{"formula": "Ag1 Au1 Zr4(110)", "sg": "#123", "case": "thickness t = 9.2 Å", "xc": "r2SCAN meta-GGA", "average nearest-neighbour interatomic distance [angstrom]": 2.914, "slab thickness between the outermost nuclei [angstrom]": 6.869, "minimum interatomic distance [angstrom]": 2.890}
{"formula": "Au1 La2 Sb4", "sg": "#115", "case": "neutral Sb_Au defect, 28-atom supercell, elemental reference states", "xc": "HSE06 hybrid DFT", "remark": "doubtful: it includes the strain energy of another functional's geometry", "formation energy [eV]": 1.04}
{"formula": "Al1 Au3 Y4", "sg": "#25", "case": "neutral Au_Y defect (next to 4 Al and 3 Au), 32-atom supercell, elemental reference states", "xc": "DFT-LDA", "remark": "doubtful: it includes the strain energy of another functional's geometry", "formation energy [eV]": 0.98}
{"formula": "Cd1 Se6 Zn5", "sg": "#8", "case": "Te_Se defect (site 1 of 6), 1 out of 18", "xc": "TM", "remark": "doubtful: it includes the strain energy of another functional's geometry", "substitution energy E_sub [eV]": 0.54}
{"formula": "As6 Ga6 In1 Sb1", "sg": "#8", "case": "Cd_Ga defect (site 5 of 6), 1 out of 18", "xc": "r2SCAN meta-GGA", "substitution energy E_sub [eV]": 0.88}
{"formula": "Nb2Sn2S7Se", "sg": "P3m1", "case": "neutral Nb vacancy (next to 3 S and 3 Se), 36-atom cell, from the pure elements", "xc": "r2SCAN+D3(BJ)", "formation energy [eV]": 4.43}
{"formula": "Au4CuInSn6", "sg": "R3", "case": "Li substituting for Au (site 1 of 4), 1 in 8", "xc": "r2SCAN+SOC", "remark": "doubtful: it includes the strain energy of another functional's geometry", "substitution energy E_sub [eV]": -0.20}
{"formula": "chalcopyrite CdGeP2", "sg": "I-42d", "case": "Sc substituting for Cd, 1 in 8", "xc": "DFT (PBEsol)", "computed largest energy gap near the Fermi level [eV]": 0.958, "computed E_LUMO − E_HOMO [eV]": 0.000, "measured": "undoped CdGeP2 (I-42d): band gap 1.8 eV"}
{"formula": "Ag1 Pt3(11-20)", "sg": "#166", "case": "thickness t = 4.1 Å", "xc": "HSE06 hybrid DFT", "work function φ [eV]": 4.92}
{"formula": "Se8 V3 W1", "case": "neutral v_Se defect (site 3 of 4) in a sheet, supercell of 36 atoms", "xc": "DFT (PBEsol)", "work function φ [eV]": 5.39}
{"formula": "IrRhIn2", "sg": "P4/mmm", "xc": "HSEsol", "density of electronic states g(E) within roughly 0.4 eV on either side of the Fermi level [states/eV per atom]": 0.325}
{"formula": "C1 Hf2 N5 Zr4", "sg": "#47", "xc": "DFT-LDA", "density of electronic states g(E) within roughly 0.4 eV on either side of the Fermi level [states/eV per atom]": 0.311}
{"formula": "B2 Pt3(10-10)", "sg": "#167", "case": "thickness t = 3.4 Å", "xc": "MGGAC", "work function φ [eV]": 5.00}
{"formula": "Pb5 S2 Se3(001)", "sg": "#71", "case": "thickness t = 10.6 Å", "xc": "DFT (PBEsol)", "surface energy σ [J/m²]": 0.55}
{"formula": "Ca1 Pd2 Sc2(100)", "sg": "#127", "case": "thickness t = 7.8 Å", "xc": "r2SCAN+SOC", "computed band gap [eV]": 0.00}
{"formula": "In2Si2O7", "sg": "C2/m", "case": "V substituting for In, 1 in 6", "xc": "r2SCAN meta-GGA", "net μ_spin per cell [Bohr magnetons]": 2, "largest on-site spin moment [Bohr magnetons]": 1.674}